crystal & space group & system & lab value & theory & remark & highest-frequency Γ mode without LO–TO splitting [cm^-1] \\
\hline
ZrPd & P4/nmm & - & - & EAM (force field) & doubtful: it relaxed to a cell whose proportions differ from the given one's by over 8%; without LO-TO splitting & 193 \\
NbVO$_{5}$ & Pmn2$_{1}$ & +2.4% biaxial strain in the (001) plane & - & r2SCAN & without LO-TO splitting & 1006 \\
Cu$_{2}$HgSiSeTe$_{3}$ & Cm & -2.4% uniaxial strain along [100] & - & PET-OMAD-S (machine-learned potential) & without LO-TO splitting & 368 \\
CuHg$_{2}$ScSe$_{4}$ & I$\bar{4}$ & - & - & SevenNet-l3i5 (machine-learned potential) & without LO-TO splitting & 233 \\
MgPdGa & P-6m2 & - & - & HSE06 & without LO-TO splitting & 238 \\
BN & F-43m & -1% biaxial strain in the (111) plane & unstrained BN (zinc blende, F-43m): highest zone-centre phonon = 1055 cm⁻¹ (UV Raman) & PBEsol & without LO-TO splitting & 1082 \\
NbOClBr2 & C2 & - & - & SevenNet-l3i5+D3(BJ) (machine-learned potential) & without LO-TO splitting & 668 \\
CdZn2Se3 & P3m1 & - & - & PBEsol & without LO-TO splitting & 237 \\
Cd$_{2}$Mg$_{3}$ZnS$_{6}$ & P1 & - & - & MACE-MPA-0 (machine-learned potential) & without LO-TO splitting & 331 \\
SrS2 & I4/mcm & - & SrS2 (C2/c): highest zone-centre phonon = 474 cm⁻¹ (nanostructure, Raman) & r2SCAN & without LO-TO splitting & 487 \\
Na2Li2HfO4 & C2/m & - & - & PBEsol & without LO-TO splitting & 628 \\
TaWMo$_{2}$Si$_{8}$ & Pmmm & - & - & PET-OMat-S (machine-learned potential) & without LO-TO splitting & 423 \\